Computed values

At the MS1 level, the (100) dicopper tin trisulfide surface in Cmc21 (slab thickness = 11.4 Å) shows an IP of 4.90 eV. As measured, Cu2SnS3 (Cc) has an ionisation energy of 5.18 eV (powder, photoemission yield spectroscopy). According to DFT (r2SCAN), a gold dopant on a lithium site in Fe1 La2 Li1 O6 in R-3 (substituted fraction x = 1/4) (remark: not the ground state) has a unit-cell edge length a of 5.554 Å, a lattice constant c of 13.21 Å, an average distance from the dopant site to its 6 nearest neighbors of 2.001 Å and a change in average atomic volume of 4.913 %. At the PBEsol+DMFT level, Co1 Ga1 Nb1 Rh1 in F-43m shows a max. long-lived d moment (PM state) of 1.212 μB and a largest instantaneous d-shell magnetic moment of 1.689 μB. At the r2SCAN+SOC level, Ba1 Rh6 Sr1 Zn4 in P6/mmm shows a formation energy of -0.36 eV per atom. According to DFT (r2SCAN), the neutral niobium vacancy in Nb1 O4 Ti1 in Pmma (periodic cell with 24 atoms) (remark: doubtful) has a maximum site-projected spin moment of 0.382 μB. At the hybrid DFT (HSE06) level, Ba3 C3 N3 Rh1 in P63/m (remark: doubtful: it includes the strain energy of another functional's geometry) shows a formation energy of -0.67 eV per atom. At the DFT (LDA) level, CsC2N5 in C2/c (remark: doubtful: it includes the strain energy of another functional's geometry) shows a formation energy of -0.23 eV per atom. At the PBEsol+U level, the (10-10) F6 Ni1 Sn2 surface in P-3 (slab thickness = 20.3 Å) (remark: doubtful: it includes the strain energy of another functional's geometry) shows a γ_surf of 0.39 J m⁻². At the DFT (PBEsol) level, Au6 Ba2 Ge3 in P31m shows an electronic density of states near the Fermi level (within about 0.4 eV) of 0.403 states/eV per atom. At the vdW-DF-cx level, a selenium dopant on a phosphorus site in Hg1 Mg1 P4 Sn2 in I-4 (substituted fraction x = 1/16) (remark: doubtful: it includes the strain energy of another functional's geometry) shows an energy of substitution of -0.10 eV. According to N12, Ge1 O8 Si1 Sr4 in Cmmm has a bulk modulus of 133 GPa. According to DFT (r2SCAN), Al8 As12 Ga1 In3 in Cm has a formation energy of -0.55 eV per atom. At the rVV10 level, a sheet of BiSbSeTe2 in Cm (2 layers) shows a mh* (harmonic average over directions) of 0.252 mₑ. At the evGW@r2SCAN level, Al3GaPAs2Sb in P1 shows a calculated bandgap of 1.79 eV. At the hybrid DFT (HSE06) level, the neutral rhodium vacancy in Ca1 Ge2 Rh1 in C2/m (32-atom simulation cell, with respect to the elemental phases) (remark: doubtful: it includes the strain energy of another functional's geometry) shows a defect formation energy of 2.33 eV. At the SOGGA level, a slab model of the (100) surface of Co4 Fe1 Ge1 (film thickness ~15 Å, plane indexed on the ordered lattice) shows an electronic density of states near the Fermi level (within about 0.2 eV) of 1.145 states/eV per atom, a degree of spin polarisation around EF of -57.93 % and a maximum site-projected spin moment of 2.409 μB. According to SCAN, a chlorine dopant on a sulfur site in Cu1 S1 Tl1 in P4/nmm (substituted fraction x = 1/8) (remark: doubtful: it includes the strain energy of another functional's geometry) has an energy of substitution of -0.14 eV. According to mBEEF, In1 Ir1 O4 in P21/c has an electronic density of states near the Fermi level (within about 0.4 eV) of 0.493 states/eV per atom. At the DFT (r2SCAN) level, the (010) surface of TaWMo3 in Cm (4.5 Å film) shows a γ_surf of 3.02 J m⁻². At the DFT (r2SCAN) level, Ag2 Cs3 I1 in C2/c shows a formation energy of -0.52 eV per atom. According to optB86b-vdW, Ru1 Ta5 in C2/m (remark: doubtful: it includes the strain energy of another functional's geometry) has a formation energy of -0.20 eV per atom. According to hybrid DFT (HSE06), H1 In1 O2 in P213 has a calculated widest DOS gap near the Fermi level EF of 3.389 eV and a calculated HOMO-LUMO gap of 3.389 eV. Experimentally, H1 In1 O2 (Pmn21) has an optical gap of 3.7 eV (at an unstated temperature, by diffuse reflectance, on a powder). At the DFT (PBEsol) level, Ir5Pt3Ni2 in Cm shows a mass density of 20.14 g/cm3, an average nearest-neighbor distance of 2.608 Å, a unit-cell edge length a of 21.67 Å, a b of 2.707 Å, a lattice constant c of 4.688 Å and a conventional-cell β of 94.01 degrees. According to AM05, Ba5 O14 V5 in P-3m1 (remark: doubtful: it includes the strain energy of another functional's geometry) has a formation energy of -2.80 eV per atom. At the DFT (PBEsol) level, C1 Nb1 Ta3 in P-1 shows an electronic density of states near the Fermi level (within about 0.4 eV) of 0.643 states/eV per atom. At the BEEF-vdW level, the neutral rhodium vacancy in Al4 Co2 Rh1 in R-3m (28-atom simulation cell, with respect to the elemental phases) (remark: doubtful: it includes the strain energy of another functional's geometry) shows a defect formation energy of 2.47 eV. According to PBEsol+DMFT, a rhodium dopant on an iridium site in Hf1 Ir2 Mn1 in Fm-3m (substituted fraction x = 1/16) has a max. long-lived d moment (PM state) of 4.030 μB and a largest instantaneous d-shell magnetic moment of 4.122 μB. At the DFT (LDA) level, the neutral phosphorus vacancy (site 4 of 4) in As3 Ga2 In5 P4 in Cm (42-atom simulation cell, with respect to the elemental phases) (remark: doubtful: it includes the strain energy of another functional's geometry) shows a defect formation energy of 2.81 eV. According to hybrid DFT (HSE06), the (100) Pd1 Ta3 surface in Cmmm (slab thickness = 3.4 Å) (remark: doubtful: it includes the strain energy of another functional's geometry) has a γ_surf of 2.69 J m⁻². According to DFT (PBEsol), a sodium dopant on a calcium site in Au1 Ca2 Pt1 in Fm-3m (substituted fraction x = 1/16) has an electronic density of states near the Fermi level (within about 0.4 eV) of 0.417 states/eV per atom. At the rev-vdW-DF2 level, a neutral H interstitial in La2Rh3Al in R-3m (24-atom cell) shows an electronic density of states near the Fermi level (within about 0.4 eV) of 0.451 states/eV per atom. At the hybrid DFT (HSE06) level, the neutral silver vacancy (next to 9 Ag, 2 Ca and 1 Zn) in Ag11 Ca1 Zn1 in P-1 (periodic cell with 26 atoms) shows an electronic density of states near the Fermi level (within about 0.4 eV) of 0.271 states/eV per atom.